Computed values

crystal & symmetry & system & functional & remark & mean atomic volume [A^3/atom] & lab value \\
\hline
AlOsMoLi & F$\bar{4}$3m, no. 216 & (001) in-plane biaxial strain of -2.4% & PBEsol & - & 13 & - \\
WN (tungsten mononitride) & Cm, no. 8 & - & TPSS & - & 11 & WN (P-6m2): volume = 10.23 Å³/atom (diffraction) \\
Ta$_2$CN & P$\bar{3}$m1, no. 164 & - & r2SCAN & - & 11 & - \\
Cd6SeSTe4 & #5 & - & PET-OMAD-S (machine-learned potential) & - & 28 & - \\
Mg$_2$K$_2$Si$_2$O$_7$ & P$\bar{3}$1m, no. 162 & - & SevenNet-0+D3(BJ) (machine-learned potential) & - & 11 & - \\
Cu$_5$Ag & P$\bar{6}$2m, no. 189 & - & LDA & - & 12 & - \\
Al$_2$GaZnIn & I4mm, no. 107 & - & PET-OMAD-S (machine-learned potential) & - & 19 & - \\
ZnTa2O6 & C2/m & - & PBEsol & - & 12 & ZnTa2O6 (Pbcn): volume = 11.32 Å³/atom (diffraction) \\
InBN$_2$ & P$\bar{4}$m2, no. 115 & (110) in-plane biaxial strain of +0.75% & PBEsol & - & 10 & - \\
Te$_2$P$_2$Se & R$\bar{3}$m, no. 166 & - & PBEsol+D3 & - & 24 & - \\
BiKTe$_2$ & R3m, no. 160 & 3 GPa & r2SCAN & - & 34 & - \\
Cu3Au-type InPt$_3$ & - & - & r2SCAN+SOC & - & 16 & volume = 15.86 Å³/atom (diffraction) \\
Rh$_4$Nb$_4$SbP$_3$ & P$\bar{4}$3m, no. 215 & - & PBEsol & - & 17 & - \\
InB$_4$P$_4$Sb & I$\bar{4}$, no. 82 & - & vdW-DF-cx & - & 15 & - \\
AlCu$_3$ & I4/mmm, no. 139 & - & r2SCAN+rVV10 & - & 12 & - \\
In$_3$Au$_2$CuPd$_3$Hf$_3$ & Imm2, no. 44 & - & r2SCAN & - & 18 & - \\
NiAs-type titanium(II) sulfide & - & (10$\bar{1}$0) in-plane biaxial strain of -2.4% & r2SCAN & - & 14 & unstrained TiS (P63/mmc): volume = 15.18 Å³/atom (diffraction) \\
In$_3$ZnCa$_2$ & Cm, no. 8 & - & PBEsol & - & 25 & - \\
ScAlO$_3$ (scandium orthoaluminate) & Pm$\bar{3}$m, no. 221 & - & SevenNet-l3i5 (machine-learned potential) & - & 10 & ScAlO3 (Pnma): volume = 9.30 Å³/atom (283 K, diffraction) \\
BiMn$_2$ & P4/nmm, no. 129 & - & HSE06 & not the ground state; doubtful & 22 & - \\
Pb$_3$HfO$_8$ & Immm, no. 71 & - & r2SCAN+rVV10 & - & 14 & - \\
Al$_3$InLa & I4mm, no. 107 & - & r2SCAN+SOC & - & 23 & - \\
2H-NbS2 & P63/mmc & +2.4% biaxial strain in the (0001) plane & GFN1-xTB (tight binding) & doubtful: it relaxed to a cell whose proportions differ from the given one's by over 8% & 16 & - \\
GaPtNiCa$_2$ & Imm2, no. 44 & 1.5 GPa & PBEsol & - & 19 & - \\